crystal  space group  measured  theory  remark  result
W2BaCs2O8  R-3m  -  DFT (r2SCAN)  -  density ρ 5.75 g cm⁻³; energy relative to competing phases 6 meV atom⁻¹; cohesion energy 5.84 eV per atom
infinite-layer FeSrO2  -  -  r²SCAN+U  -  magnetic moment per atom 0.00 Bohr magnetons per atom
Mn3Br5  P2_1/m  -  r²SCAN+U  the magnetic order is undecided  site magnetic moment (max.) 4.59 Bohr magnetons; saturation magnetization 0.00 T; energy of the lowest non-ferromagnetic order relative to the ferromagnetic state -99 meV per magnetic atom
LiAlS2  R-3m  -  hybrid DFT (HSE06)  -  volume 15.8 Å³/atom
Mg7Ca4N8  P3m1  -  DFT (r2SCAN)  -  ΔEf -0.90 eV per atom
BaO2·2H2O  Cmm2  -  r²SCAN+rVV10  -  magnetic moment per atom 0.00 Bohr magnetons per atom
GaLaN2  P2_1/c  -  DFT-PBE  -  ΔEf -0.81 eV per atom
AlTlTe2  C2/m  -  hybrid DFT (HSE06)  -  calculated lowest direct bandgap 1.91 eV
AgLiB2O4  P2_1  -  r²SCAN+rVV10  -  density ρ 3.71 g cm⁻³; energy relative to competing phases 92 meV atom⁻¹; cohesion energy 5.66 eV per atom
Fe3NiLi4O8  C2/m  -  DFT (r2SCAN)  the magnetic order is undecided  saturation magnetization 0.49 T; energy of the lowest non-ferromagnetic order relative to the ferromagnetic state -15 meV per magnetic atom
CuNa3F5  C2/c  -  DFT (r2SCAN)  -  ΔEf -2.52 eV per atom
pyrochlore Cr2Y2O7  -  -  DFT (r2SCAN)  -  magnetic moment per atom 0.36 Bohr magnetons per atom
MnO2  P-3m1  -  r²SCAN+U  -  magnetic moment per atom 0.50 Bohr magnetons per atom
Sc5Si3  P63/mcm  formation enthalpy -719.1 kJ/mol (solute-solvent drop calorimetry at 1473 K)  the RPA on formation and cohesion (on PBEsol's orbitals)  -  formation energy E_f at the RPA level -0.79 eV per atom; RPA atomization energy per atom 4.68 eV per atom
GaCu4Zr2  R-3m  -  DFT (r2SCAN)  -  volume 15.3 Å³/atom
VO  P3m1  -  r²SCAN+U  -  site magnetic moment (max.) 2.18 Bohr magnetons; saturation magnetization 0.00 T; energy of the lowest non-ferromagnetic order relative to the ferromagnetic state -312 meV per magnetic atom
GaCsCl4  I4_1/amd  -  DFT-PBE  -  density ρ 2.27 g cm⁻³; energy relative to competing phases 23 meV atom⁻¹; cohesion energy 3.07 eV per atom
Nb2SnO6  C2/c  volume 12.87 Å³/atom (diffraction)  DFT (r2SCAN)  -  volume 13.0 Å³/atom
Cr2NaKTe4  Imma  -  DFT (r2SCAN)  -  ΔEf -0.73 eV per atom
AuNiMn2As2  P-4m2  -  DFT (r2SCAN)  -  site magnetic moment (max.) 4.03 Bohr magnetons; saturation magnetization 1.02 T; unsigned degree of spin polarisation at EF 87 %; energy of the lowest non-ferromagnetic order relative to the ferromagnetic state 58.4 meV per magnetic atom
BaCe3O4Cl4  P4mm  -  DFT-PBE  -  density ρ 5.29 g cm⁻³; energy relative to competing phases 44 meV atom⁻¹; cohesion energy 5.73 eV per atom; electronic density of states at the Fermi level N(EF) 1.27 per eV per atom
CuS2  C2  -  r²SCAN+rVV10  -  magnetic moment per atom 0.00 Bohr magnetons per atom
Au2Bi4O9  P-42_1c  -  r²SCAN+rVV10  -  magnetic moment per atom 0.00 Bohr magnetons per atom
VCdTlO4  P6_3  -  DFT (r2SCAN)  -  calculated lowest direct bandgap 3.68 eV
Tl2Na5Cl7  Cmmm  -  DFT (r2SCAN)  -  ΔEf -1.80 eV per atom
HgZnSe4C4N4  I-4  -  hybrid DFT (HSE06)  -  calculated lowest direct bandgap 3.64 eV
Rb2Mn3F12  R-3m  -  r²SCAN+U  the magnetic order is undecided  site magnetic moment (max.) 4.12 Bohr magnetons; saturation magnetization 0.50 T; energy of the lowest non-ferromagnetic order relative to the ferromagnetic state 0.0 meV per magnetic atom
PrRbSe2  R-3m  -  G₀W₀@r²SCAN  4f levels left out  lowest direct r2SCAN+G0W0 bandgap 4.02 eV; direct QP gap minus fundamental QP gap (G_0W_0 from r2SCAN) 0.56 eV
ZnAl3TiN5  R3m  -  hybrid DFT (HSE06)  -  volume 10.4 Å³/atom
ReBaO3N  P-1  -  hybrid DFT (HSE06)  -  calculated energy band gap 4.55 eV
LiCo3O5  P-1  -  r²SCAN+U  -  magnetic moment per atom 0.00 Bohr magnetons per atom
AlTi2B6  P6/mmm  -  DFT-PBE  -  ΔEf -0.69 eV per atom